Calculated properties

The (10-11) surface of Sc2O3 in R-3c (4.4 Å film) was studied in WC (remark: doubtful: it includes the strain energy of another functional's geometry), where its surface energy per unit area equals 1.53 J/m2.
Within DFT (PBE), O3S5Ti3Zr in Amm2, No. 38 is found to have an E_f of -1.83 eV atom⁻¹.
Within r2SCAN meta-GGA, a (11-20)-oriented slab of tantalum niobium carbide TaNbC (~9 Å thick, outermost Ta replaced by W) is found to have a work function Φ of 3.72 eV.
A sheet of Janus SnSSe in P3m1 (3 layers) was studied in r²SCAN+D3(BJ) (remark: doubtful), where its valence band maximum below the vacuum level equals 5.98 eV.
Within BLYP, Cs2FI in P4/mbm, No. 127 is found to have a bulk elastic modulus of 12 GPa.
lead zirconate in P4mm, No. 99 was studied in PET-OMat-S (machine-learned potential), where its mean atomic volume equals 15.0 Å³/atom. Experimentally, PbZrO3 (Pbam) has a volume of 14.25 Å³/atom (300 K, diffraction).
the Al2Si(10-10) surface in P-3m1, No. 164 (12.3 Å thick layer) was studied in PBE+D3, where its mean density of states in a window of roughly ±0.2 eV centred on EF equals 0.457 states/eV per atom.
Within PBE+D3(BJ), Zn substituting for Cd in PbCdTe2 in R3m (1 in 7) (remark: doubtful: the k-points may have missed a band edge, or a crossing of bands) is found to have a calculated largest energy gap near the Fermi level of 0.820 eV and a calculated ε(lowest unoccupied) − ε(highest occupied) of 0.820 eV.
Within DFT (PBEsol), the scandium indium oxide ScInO3 in R3c, No. 161 (remark: without LO-TO splitting) is found to have a highest optical phonon frequency at Γ of 629 cm-1.
the hexagonal lanthanum oxide(0001) surface (12.1 Å thick layer) was studied in PBE+D3, where its valence band maximum below the vacuum level equals 5.49 eV.
Zn substituting for Ag in Ag in Fm-3m (1 in 27) was studied in DFT (PBE) (remark: doubtful), where its substitution energy equals -0.26 eV.
the alpha-quartz germanium dioxide(0001) surface (9.5 Å thick layer) was studied in DFT (PBE), where its valence band maximum below the vacuum level equals 8.23 eV.
Within PW91, intermetallic TaNb2Ru9 in P-3m1, No. 164 is found to have a calculated energy band gap of 0.00 eV.
Within vdW-DF-cx, the (100) surface of YFe2B2 in I4/mmm (7.2 Å film) is found to have a mean density of states in a window of roughly ±0.2 eV centred on EF of 0.655 states/eV per atom, a spin polarisation in the vicinity of the Fermi level of -30.45 % and a maximum site-projected spin moment of 1.470 μ_B.
Within DFT (PBE), Sb substituting for Ti in BaSrTi2O6 in I4mm (1 in 6) is found to have a lattice constant a of 5.658 Å and a ⟨dNN⟩ (dopant site, 5-fold coordination) of 1.999 Å.
Neutral interstitial Ru (Ru_i) in hexagonal close-packed ruthenium (pure-element reservoirs, 36-atom supercell) was studied in DFT (PBEsol), where its formation energy equals 10.38 eV.